{"compound": "Ti4O", "space_group": "Pmmm", "method": "r2SCAN", "formation energy [eV/atom]": -1.21}
{"compound": "Er2AlTe", "space_group": "Cmcm", "method": "r2SCAN", "formation energy [eV/atom]": -1.02}
{"compound": "Hf2CuGa3", "space_group": "Cm", "method": "r²SCAN+rVV10", "formation energy [eV/atom]": -0.51}
{"compound": "MgNi4O8", "space_group": "R-3m", "method": "r²SCAN+U", "formation energy [eV/atom]": -1.19}
{"compound": "LaSbTe", "space_group": "P4/nmm", "method": "r²SCAN+rVV10", "formation energy [eV/atom]": -1.49}
{"compound": "zinc-blende AlAs", "space_group": "F-43m", "method": "r²SCAN+rVV10", "formation energy [eV/atom]": -0.61, "expt.": "formation enthalpy = -120 kJ/mol (298 K, thermochemical tables)"}
{"compound": "Cd8Zn3PdTe12", "space_group": "P1", "method": "r²SCAN+rVV10", "formation energy [eV/atom]": -0.44}
{"compound": "BaZnAsF", "space_group": "P4/nmm", "method": "r2SCAN", "formation energy [eV/atom]": -2.12}
{"compound": "CrTi2O5", "space_group": "P-1", "method": "r²SCAN+U", "formation energy [eV/atom]": -2.97}
{"compound": "Mg17Zn9MoO27", "space_group": "R3m", "method": "r2SCAN", "formation energy [eV/atom]": -2.38}
{"compound": "TiZn2Ge", "space_group": "P4/mmm", "method": "r2SCAN", "formation energy [eV/atom]": -0.31}
{"compound": "CdCo7B16O32", "space_group": "C2", "method": "r²SCAN+U", "formation energy [eV/atom]": -2.27}
{"compound": "ZnHf3N2", "space_group": "P6_3/mmc", "method": "r2SCAN", "formation energy [eV/atom]": -1.29}
{"compound": "Fe6Ge2Si", "space_group": "P-62m", "method": "r2SCAN", "formation energy [eV/atom]": -0.08}
{"compound": "boron subphosphide", "space_group": "R-3m", "method": "r2SCAN", "formation energy [eV/atom]": -0.33, "expt.": "formation enthalpy = -129.7 kJ/mol (298 K, from white phosphorus; uncertainty up to 25 kcal/mol; assumed Debye temperature used, vapour equilibrium)"}
{"compound": "Ti2SiN", "space_group": "P6_3/mmc", "method": "r2SCAN", "formation energy [eV/atom]": -1.31}
{"compound": "MoSiB", "space_group": "Cmcm", "method": "r2SCAN", "formation energy [eV/atom]": -0.29}
{"compound": "La3NbO7", "space_group": "Pnma", "method": "r2SCAN", "formation energy [eV/atom]": -3.58}
{"compound": "Ta3S4", "space_group": "P6_3/m", "method": "r²SCAN+rVV10", "formation energy [eV/atom]": -1.16}
{"compound": "Hf15ReO32", "space_group": "P1", "method": "r2SCAN", "formation energy [eV/atom]": -3.62}
{"compound": "CaB2C6", "space_group": "Cccm", "system": "no spin", "method": "r2SCAN", "formation energy [eV/atom]": -0.22}
{"compound": "VFe6Ge", "space_group": "P4/mmm", "method": "r2SCAN", "formation energy [eV/atom]": -0.09}
{"compound": "Bi3W2SbO12", "space_group": "P1", "method": "r²SCAN+rVV10", "formation energy [eV/atom]": -1.89}
{"compound": "Cu2NiO2", "space_group": "C2/c", "method": "r2SCAN", "formation energy [eV/atom]": -0.62}